Formula & Symmetry & System & experiment & Theory & V/N [Å³/atom] \\
\hline
K₂PdO₂ (potassium palladium oxide) & Cmc2₁ & - & - & MACE-MPA-0 (machine-learned potential) & 17.5 \\
Cu₂SnTe₃ (copper tin telluride) & Imm2 & - & - & PBEsol & 28.0 \\
FePt₂Cd intermetallic & P4/mmm & - & - & r²SCAN & 15.6 \\
HfAuMg₂ intermetallic & F4̄3m & - & - & vdW-DF3-opt2 & 18.9 \\
ZrTi3Zn2N2 & Pm & - & - & r²SCAN+rVV10 & 13.6 \\
BaMgZnGa₂ intermetallic & I4̄m2 & [110] axis strained uniaxially by +2% & - & PBEsol & 23.2 \\
B3 ZnO & - & - & ZnO (P63mc): volume 11.90 Å³/atom (293 K, diffraction) & LDA & 11.4 \\
WTi intermetallic & Fd3̄m & - & - & PET-MAD-S 1.6 (machine-learned potential) & 16.1 \\
Zr₂CoAl₈ intermetallic & P4/mmm & - & - & r²SCAN & 16.4 \\
Ga₂SeTe₂ & Imm2 & under 4 GPa pressure & - & r²SCAN & 27.1 \\
Ba₄Pt intermetallic & P2/m & - & - & PET-OMat-S (machine-learned potential) & 54.9 \\
HfVSnS₆ (hafnium vanadium tin sulfide) & R3 & - & - & rVV10 & 21.8 \\